Computed values

Q: What does r²SCAN give for Cr3Si-type triniobium aluminide?
A: The E_f is -0.22 eV atom⁻¹.
Experiment gives Nb3Al (Pm-3n) a formation enthalpy of -77 kJ/mol (powder, 298 K, Knudsen effusion vapour pressure).

Task: estimate the r2SCAN+rVV10 result for LiZn3In5Te2Se9 in C2, no. 5.
Answer: E_f -0.71 eV atom⁻¹

Task: estimate the r²SCAN result for MgHf4N2S4 in P2/m, no. 10.
Answer: E_f -1.76 eV atom⁻¹

Task: estimate the r2SCAN+rVV10 result for Li2SbAsO6 in R3, no. 146.
Answer: E_f -1.81 eV atom⁻¹

Task: estimate the r²SCAN result for Ga5Al3SiO14 in Cm.
Answer: E_f -2.57 eV atom⁻¹

Q: What does r²SCAN give for Y2Nb3N in P4/nmm, no. 129?
A: The E_f is -0.57 eV atom⁻¹.

Q: What does r²SCAN give for Ti2BC in P21/m, no. 11?
A: The E_f is -0.95 eV atom⁻¹.

Q: What does r²SCAN give for Ca3Ni2GeSi3O15 in P-1?
A: The E_f is -2.44 eV atom⁻¹.

Task: estimate the r²SCAN result for SrPoO3 in Pnma, no. 62.
Answer: E_f -1.96 eV atom⁻¹

Task: estimate the r2SCAN+rVV10 result for Cs3RbHfO4 in Ima2, no. 46.
Answer: E_f -2.18 eV atom⁻¹

Q: What does r²SCAN give for ZrTiSi3Se in Cmcm, no. 63?
A: The E_f is -0.87 eV atom⁻¹.

Q: What does r2SCAN+rVV10 give for LiW4Si9P15 in P-3m1, no. 164?
A: The E_f is -0.29 eV atom⁻¹.

Q: What does r²SCAN give for LaBe2PN4 in P3121, no. 152?
A: The E_f is -1.20 eV atom⁻¹.

Q: What does r2SCAN+rVV10 give for Sm2(O2)(SeO3)2·2H2O in P21/c, no. 14?
A: The E_f is -1.74 eV atom⁻¹.

Task: estimate the HSE06 result for BeRh2O4 in Fd-3m.
Answer: E_f -1.36 eV atom⁻¹

Q: What does r2SCAN+rVV10 give for MgHg2Cd2Te5 in I-4m2, no. 119?
A: The E_f is -0.47 eV atom⁻¹.

Task: estimate the r²SCAN result for Cu4GeSe4 in R3m.
Answer: E_f -0.19 eV atom⁻¹

Q: What does r2SCAN+rVV10 give for K6YZr4Se10 in P-1, no. 2?
A: The E_f is -1.52 eV atom⁻¹.

Task: estimate the r2SCAN+rVV10 result for NaBi12AlTe21 in P3.
Answer: E_f -0.26 eV atom⁻¹

Q: What does r2SCAN+rVV10 give for LiMg2AlTe4 in I-42m?
A: The E_f is -0.92 eV atom⁻¹.

Task: estimate the r2SCAN+rVV10 result for CaHg3Cd3O6(OH)Cl in C2/m, no. 12.
Answer: E_f -1.25 eV atom⁻¹

Task: estimate the r²SCAN result for Y2AlN3 in C2/c, no. 15.
Answer: E_f -1.71 eV atom⁻¹

Task: estimate the r²SCAN result for Nb5As6 in P-6m2, no. 187.
Answer: E_f -0.66 eV atom⁻¹

Q: What does HSE06 give for PbCu2SiS4 in Ama2, no. 40?
A: The E_f is -0.58 eV atom⁻¹.